DFT (LDA) gives Si3C2 [R3m] ((0001) in-plane biaxial strain of -1.5%) an electronic DOS in a window of about ±0.2 eV centered on the Fermi energy of 0.159 states/eV per atom. DFT-PBE gives InKSe2 [I-42d] a volume per atom of 34.5 Å^3/atom. In experiments on InKSe2 (C2/c), the volume is 31.17 Å³/atom (diffraction). MACE-MPA-0 (machine-learned potential) gives BiNaH6 [R-3] ((0001) in-plane biaxial strain of +0.75%) a volume per atom of 14.5 Å^3/atom. DFT-PBE predicts that VHf2C3 [C2/m] (-2% strain applied along the [010] axis) has a lattice parameter a of 13.90 angstrom, a lattice parameter b of 3.120 angstrom, a c-axis lattice parameter of 6.398 angstrom, a theoretical density of 10.93 g/cm^3, a mean NN distance of 2.191 angstrom and a shortest bond length from V to its first coordination sphere of 2.135 angstrom. SevenNet-l3i5 (machine-learned potential) predicts that Si4GeC3 [P-43m] (+1% strain applied along the [111] axis) has a volume per atom of 13.0 Å^3/atom. PET-OMAD-S (machine-learned potential) predicts that AlIn2PSb2 [P3m1] has a Voigt–Reuss–Hill shear modulus of 24.14 GPa, a polycrystalline Young's modulus (Hill) of 62.40 GPa, a C11 of 86.39 GPa, a C12 of 33.25 GPa, a C13 of 29.15 GPa and a C33 of 95.69 GPa. PBEsol+D3(BJ)-ATM gives cubic perovskite AlYO3 a bulk modulus of 222 GPa. As measured, AlYO3 (Pnma) has a bulk modulus of 192 GPa. DFT (LDA) predicts that GaInNAs [R3m] has an electronic DOS in a window of about ±0.2 eV centered on the Fermi energy of 0.116 states/eV per atom. SevenNet-l3i5 (machine-learned potential) predicts that Ti3Hf2CN4 [R-3m] has a volume per atom of 10.6 Å^3/atom. hybrid DFT (HSE06) predicts that SnHf3O8 [Immm] (in the Ti3SnO8 lattice) has a calculated direct gap E_g,dir of 5.224 eV. DFT (r2SCAN) predicts that WRuCuAl [Pmmm] has an electronic DOS in a window of about ±0.2 eV centered on the Fermi energy of 0.414 states/eV per atom and a ⟨v_F⟩ of 5.507 10⁵ m/s. RPBE gives ZnO [F-43m] ((111) in-plane biaxial strain of +1%) a calculated energy gap of 0.62 eV. Experimentally, unstrained ZnO (zinc blende, F-43m) has a band gap of 3.27 eV. DFT-PBE gives Nb4TaN5 [R-3m] an electronic DOS in a window of about ±0.2 eV centered on the Fermi energy of 0.458 states/eV per atom. vdW-DF-C09 predicts that SbVTe4 [Pmn2_1] ((001) in-plane biaxial strain of -3%) has an electronic DOS in a window of about ±0.4 eV centered on the Fermi energy of 0.672 states/eV per atom. DFT (r2SCAN) predicts that tetragonal PbTiO3 [P4mm] (+3% uniaxial strain along [100], other dimensions held) has a calculated energy gap of 2.34 eV. DFT-PBE predicts that S [P3_121] has a theoretical density of 1.566 g/cm^3, a mean NN distance of 2.071 angstrom, a c-axis lattice parameter of 4.406 angstrom and a ⟨d⟩ from the S site to its 2 NNs of 2.071 angstrom. When S (Fddd) is measured, the density is 2 g/cm³ (293 K). DFT-PBEsol predicts that RhCuAl2 [P4/mmm] (remark: without LO-TO splitting) has a highest Γ-point phonon frequency of 368 1/cm. rigid-ion Morse (force field) gives 2H-CuAlO2 [P63/mmc] (-1.2% biaxial strain in the (0001) plane) an E_strain of 3.550 meV/atom and an average in-plane normal stress (+ tensile, − compressive) of -4.943 GPa. PBE+D3(BJ) gives PtZrS2Se2 [C2/m] a shortest bond length from Se to its first coordination sphere of 2.557 angstrom and a maximum distance from Se to its first-shell neighbors of 2.686 angstrom. DFT-PBE gives Ti5CN4 [Immm] (-2.4% strain applied along the [001] axis) a calculated energy gap of 0.00 eV. DFT-PBEsol gives Al3In3PAs5 [Cm] (-4.5% strain applied along the [001] axis) a hole conductivity effective mass (directional harmonic mean) of 0.139 m_0, an E_strain of 15.25 meV/atom and a uniaxial tensile stress (negative in compression) of -4.393 GPa. LAK predicts that TaSi3C2Ge2 [Cm] (remark: doubtful: it includes the strain energy of another functional's geometry) has a formation energy of 0.19 eV atom⁻¹. DFT-PBE gives SrCu2O2 [I41/amd] (+1% biaxial strain in the (110) plane) a calculated direct gap E_g,dir of 1.714 eV. Measurements on unstrained SrCu2O2 (tetragonal, I41/amd) find an optical gap of 3.3 eV (direct, approximate). PET-OMat-S (machine-learned potential) gives Cd4HgTe5 [I-4] (remark: without LO-TO splitting) a highest Γ-point phonon frequency of 140 1/cm. DFT-PBE predicts that InSc2YAs4 [I4/mmm] has a formation energy of -1.01 eV atom⁻¹. PBE0 gives ε-InSe [P-6m2] a calculated direct gap E_g,dir of 1.641 eV. As measured, it has a band gap of 1.31 eV (4 K, near-band-edge photoluminescence peak). AM05 predicts that MnZrBa2O6 [P4/mmm] (remark: not the ground state) has a magnetic moment of 0.30 μB per atom. DFT-PBE predicts that MoWN2 [P3m1] (+2% (0001) biaxial strain, out-of-plane dimension fixed) has a calculated energy gap of 0.00 eV. vdW-DF-cx predicts that GaCu2Ag3Ni2 [Pmmm] ((001) in-plane biaxial strain of -3%) has a density of states at the Fermi energy of 0.306 states/eV per atom. PET-OMAD-S (machine-learned potential) gives Pb4SSe3 [I4/mmm] (+1.5% strain applied along the [001] axis) an E_strain of 2.226 meV/atom and a uniaxial tensile stress (negative in compression) of 1.669 GPa. MACE-MPA-0 (machine-learned potential) gives Mn3Sn [P63/mmc] (+1% biaxial strain in the (0001) plane) an E_strain of 1.734 meV/atom and an average in-plane normal stress (+ tensile, − compressive) of 1.535 GPa. PET-OMat-S (machine-learned potential) gives SnCa [Cmcm] a volume per atom of 30.8 Å^3/atom.